Compound & Symmetry & System & experiment & Method & Remark & Result \\
\hline
C$_{5}$MoTi$_{4}$ & R$\bar{3}$m & - & - & GGA-PBEsol & - & average DOS within approximately ±0.4 eV of the Fermi level 0.272 states/eV per atom \\
Al$_{6}$PdSr$_{2}$Zn & R$\bar{3}$ & indium substitutional on aluminum, 1-in-24 replacement & - & GGA-PBEsol & - & average DOS within approximately ±0.4 eV of the Fermi level 0.299 states/eV per atom \\
Sn2GeSi & P-3m1 & neutral Ge vacancy, 32-atom cell & - & GGA-PBEsol & - & average DOS within approximately ±0.4 eV of the Fermi level 0.286 states/eV per atom \\
CuGeTa & Pnma & neutral antisite tantalum on the copper sublattice, 24-atom supercell & - & r2SCAN+SOC & - & average DOS within approximately ±0.4 eV of the Fermi level 0.325 states/eV per atom \\
C$_{5}$HfNb$_{2}$Ta$_{2}$ & R$\bar{3}$m & tungsten substitutional on tantalum, 1-in-8 replacement & - & mBEEF & - & average DOS within approximately ±0.4 eV of the Fermi level 0.279 states/eV per atom \\
GeNi$_{2}$SiTa$_{2}$ & Pmc2$_{1}$ & gallium substitutional on silicon, 1-in-4 replacement & - & optPBE-vdW & - & average DOS within approximately ±0.4 eV of the Fermi level 0.576 states/eV per atom \\
A15 AuNb$_{3}$ & - & - & - & HSE & - & average DOS within approximately ±0.4 eV of the Fermi level 1.032 states/eV per atom \\
HgPbSn$_{2}$Te$_{4}$ & P2/m & indium substitutional on tin (site 2 of 2), 12.5% In-doped & - & GGA-PBEsol & - & average DOS within approximately ±0.4 eV of the Fermi level 0.374 states/eV per atom \\
CuInCr4S8 & F-43m & - & ordered moment 2.54 μB (A-site ordered spinel (breathing pyrochlore), for Cr, 2 K, powder neutron diffraction) & HSE & - & average DOS within approximately ±0.4 eV of the Fermi level 0.003 states/eV per atom; highest spin moment of any atom 2.979 μ_B \\
Au8Cu3 & C2/m & neutral Au vacancy (site 4 of 4), 33-atom cell & - & r²SCAN & - & average DOS within approximately ±0.4 eV of the Fermi level 0.286 states/eV per atom \\
Ge$_{3}$Zr$_{5}$ & P6$_{3}$/mcm & - & - & GGA-PBEsol & - & average DOS within approximately ±0.4 eV of the Fermi level 0.535 states/eV per atom \\
Co$_{6}$NbTa$_{6}$ & R$\bar{3}$m & - & - & r²SCAN & - & average DOS within approximately ±0.4 eV of the Fermi level 0.973 states/eV per atom; arithmetic mean of the Voigt and Reuss shear moduli 117.1 GPa; Hill-averaged Young's modulus 302.6 GPa; C11 429.8 GPa; C12 135.4 GPa; C13 158.5 GPa \\
YPdGa2 & Cmcm & - & - & HSE & - & average DOS within approximately ±0.4 eV of the Fermi level 0.339 states/eV per atom \\
Cu$_{2}$InMg & P6$_{3}$/mmc & silver substitutional on copper, 1-in-12 replacement & - & GGA-PBEsol & - & average DOS within approximately ±0.4 eV of the Fermi level 0.283 states/eV per atom \\
Hf$_{2}$MoPt & Fm$\bar{3}$m & zinc substitutional on platinum, 1-in-8 replacement & - & GGA-PBEsol & - & average DOS within approximately ±0.4 eV of the Fermi level 0.443 states/eV per atom \\
BaGe$_{3}$Pt & I4mm & - & - & r2SCAN+rVV10 & - & average DOS within approximately ±0.4 eV of the Fermi level 0.322 states/eV per atom \\
Hf$_{3}$N$_{8}$NbZr$_{3}$ & R$\bar{3}$m & vanadium substitutional on zirconium, 1-in-6 replacement & - & GGA-PBEsol & - & average DOS within approximately ±0.4 eV of the Fermi level 0.315 states/eV per atom; electron spin polarization in an energy window around E$_{F}$ 1.28 %; M$_{tot}$ per cell 1.356 μ_B; highest spin moment of any atom 1.153 μ_B \\
CaPt$_{5}$Sb & P$\bar{1}$ & tin substitutional on antimony, 1-in-6 replacement & - & HSE & doubtful: the cells may differ in a second way, such as a distortion that only some of them made, so their differences needn't come from the stated change & average DOS within approximately ±0.4 eV of the Fermi level 0.476 states/eV per atom \\
HfTa$_{4}$C$_{5}$ (tetratantalum hafnium pentacarbide) & I4/m & - & - & MS1 & - & average DOS within approximately ±0.4 eV of the Fermi level 0.285 states/eV per atom \\
AlAuPd$_{2}$ & P4/mmm & cadmium substitutional on palladium, 1-in-16 replacement & - & GGA-PBEsol & - & average DOS within approximately ±0.4 eV of the Fermi level 0.325 states/eV per atom \\
Y5Ge6 & Cmmm & Si substituting for Ge (9-fold site), 1 in 18 & - & GGA-PBEsol & - & average DOS within approximately ±0.4 eV of the Fermi level 0.442 states/eV per atom \\
Bi$_{2}$PdZr$_{6}$ & P31m & lead substitutional on bismuth, 1-in-6 replacement & - & GGA-PBEsol & - & average DOS within approximately ±0.4 eV of the Fermi level 0.809 states/eV per atom \\
Ge$_{7}$Sn$_{5}$ & P$\bar{4}$m2 & indium substitutional on germanium (site 4 of 4), 1-in-14 replacement & - & r²SCAN & - & average DOS within approximately ±0.4 eV of the Fermi level 0.135 states/eV per atom \\
Ga$_{4}$HfMg$_{4}$Rh$_{4}$Zr$_{3}$ & P$\bar{4}$3m & - & - & rSCAN & - & average DOS within approximately ±0.4 eV of the Fermi level 0.419 states/eV per atom \\